Calculated properties

CsNaOsO$_4$ (#82), -0.5% (100) biaxial strain by PET-OMat-S (machine-learned potential) => average volume per atom 24.4 Å³/atom
CdI2-type SnSe$_2$ by optB88-vdW => average volume per atom 26.8 Å³/atom [experimental value: volume = 25.64 Å³/atom (diffraction)]
BeCd$_4$S$_4$Se (#160) by r2SCAN => average volume per atom 23.8 Å³/atom
KAl2NbO6 (C2/m) by r2SCAN => average volume per atom 11.7 Å³/atom
CdScSe$_2$ (#166) by SCAN => average volume per atom 23.0 Å³/atom
Bi$_2$S$_3$ (#167), under uniaxial strain of +1.6% in the [0001] direction by HSE06 => average volume per atom 28.0 Å³/atom [experimental value: unstrained Bi2S3 (Pnma): volume = 24.91 Å³/atom (diffraction)]
Cd$_5$Cu (#47) by vdW-DF-cx => average volume per atom 19.1 Å³/atom
LuAlCl$_6$ (#5) by optB88-vdW => average volume per atom 25.1 Å³/atom
stannite Cu$_2$ZnSiTe$_4$ (#121), under uniaxial strain of +1.5% in the [110] direction by PET-OMAD-S (machine-learned potential) => average volume per atom 26.3 Å³/atom
CaPdAg$_4$ (#216) by PBEsol => average volume per atom 18.6 Å³/atom
ordered K$_2$NaP$_{0.5}$Sb$_{0.5}$ (#187) by HSE06 => average volume per atom 34.2 Å³/atom
NbGa (#63), -1.5% (010) biaxial strain by HSEsol => average volume per atom 15.7 Å³/atom